With hybrid DFT (HSE06), we obtain for BaB2O3F2 in P31m a calculated energy band gap of 9.24 eV.

With GW (G0W0@PBEsol), we obtain for CuAgP2O4 in P1 a calculated energy band gap of 4.08 eV.

Calculations on CBr$_{3}$F$_{3}$Ge in C2/m (at 3 GPa) with r2SCAN+D3(BJ) yield a calculated energy band gap of 3.68 eV.

Calculations on CCl$_{3}$F$_{3}$Si in C2/m (+2.4% axial strain along [100] at fixed cross-section) with r2SCAN0 yield a calculated energy band gap of 9.00 eV.

With DFT (LDA), we obtain for alpha-AgGaO2 in R-3m (+1.5% biaxial strain in the (0001) plane) a calculated energy band gap of 0.59 eV. When unstrained AgGaO2 (3-layer polytype, R-3m) is measured, the band gap is 2.5 eV (powder, diffuse reflectance).

Calculations on GaPt$_{9}$Sc$_{2}$ in P4/mmm with BEEF-vdW yield a calculated energy band gap of 0.00 eV.

Calculations on TaCoSi in F-43m with TPSS yield a calculated energy band gap of 1.22 eV.

Calculations on In3Ga2As5 in C2 with r2SCANh yield a calculated energy band gap of 0.82 eV.

Calculations on AlNaO$_{2}$ in P6$_{3}$/mmc with DD-RSH-CAM yield a calculated energy band gap of 4.80 eV.

With DFT (PBEsol), we obtain for Ag2FeSiS4 in Pc (spins up-up-down-down) a calculated energy band gap of 0.00 eV.

With DD-PBE0, we obtain for VTaSr$_{4}$N$_{2}$O$_{6}$ in Amm2 a calculated energy band gap of 2.55 eV.

Calculations on U2RhC2 (uranium rhodium carbide) in I4/mmm with DFT (PBEsol) yield a calculated energy band gap of 0.00 eV. In the lab, it shows a band gap of 0 eV (a metal, no gap).

With vdW-DF-cx, we obtain for RhNiKCl$_{6}$ in P$\bar{3}$1m a calculated energy band gap of 0.00 eV.

Calculations on Sr3Bi2Se6 in R-3m with HSE06+D3 yield a calculated energy band gap of 1.36 eV.

With DFT (r2SCAN), we obtain for AlIn$_{4}$Ti$_{5}$ in P4/mmm a calculated energy band gap of 0.00 eV.

With hybrid DFT (HSE06), we obtain for WGe$_{2}$ in I4/mmm ((110)-plane biaxial strain: +2.4%, cell clamped out of plane) a calculated energy band gap of 0.00 eV.

With r2SCAN0, we obtain for GaZn$_{2}$LiO$_{4}$ in I$\bar{4}$2m a calculated energy band gap of 4.59 eV.

Calculations on HgAg$_{2}$GeSeTe$_{3}$ in Cm (ordering with Cm symmetry, 50% of pairs unlike) with hybrid DFT (HSE06) yield a calculated energy band gap of 0.43 eV.

Calculations on Rh$_{2}$V in I4/mmm (using the CrRh$_{2}$ cell parameters) with AM05 yield a calculated energy band gap of 0.00 eV.

With DFT (r2SCAN), we obtain for Sr3Zr2Se7 in I4/mmm (on the lattice of Sr3Ru2Se7) a calculated energy band gap of 0.00 eV.

With hybrid DFT (HSE06), we obtain for AlGa$_{6}$As$_{6}$Sb in R3m a calculated energy band gap of 0.52 eV.

Calculations on Zn$_{3}$HgS$_{2}$Se$_{2}$ in R3m (+1% equibiaxial strain in (0001)) with hybrid DFT (HSE06) yield a calculated energy band gap of 1.17 eV.

With LAK, we obtain for Sr$_{3}$AsClBr$_{2}$ in P4/mmm (+1% equibiaxial strain in (001)) a calculated energy band gap of 2.00 eV.

With HISS, we obtain for Sn4CGe3 in P3m1 a calculated energy band gap of 0.00 eV.